{"formula": "CrB-type YSi", "case": "under biaxial strain of +3% in the (100) plane", "xc": "MACE-MPA-0 (machine-learned potential)", "remark": "without LO-TO splitting", "top optical phonon [cm-1]": 257}
{"formula": "HfGa2", "sg": "Cmcm", "xc": "r2SCAN", "remark": "without LO-TO splitting", "top optical phonon [cm-1]": 229}
{"formula": "Cu2HgSrAs2", "sg": "P-3m1", "xc": "r2SCAN", "remark": "without LO-TO splitting", "top optical phonon [cm-1]": 184}
{"formula": "Be5Hg3S5Se3", "sg": "P3m1", "xc": "r2SCAN", "remark": "without LO-TO splitting", "top optical phonon [cm-1]": 632}
{"formula": "BaF2", "sg": "P-62m", "measured": "BaF2 (fluorite, Fm-3m): highest zone-centre phonon 240.9 cm⁻¹ (single crystal, 300 K, Raman spectroscopy)", "xc": "PBEsol", "remark": "without LO-TO splitting", "top optical phonon [cm-1]": 346}
{"formula": "YAgSSe", "sg": "Cmm2", "case": "+0.75% uniaxial strain along [010]", "xc": "r2SCAN", "remark": "without LO-TO splitting", "top optical phonon [cm-1]": 298}
{"formula": "CdMg3O4", "sg": "Pmmm", "case": "-0.75% uniaxial deformation along [100]", "xc": "PBEsol", "remark": "without LO-TO splitting", "top optical phonon [cm-1]": 570}
{"formula": "AlB2-type CrB2", "sg": "P6/mmm", "xc": "PBEsol", "remark": "without LO-TO splitting", "top optical phonon [cm-1]": 949}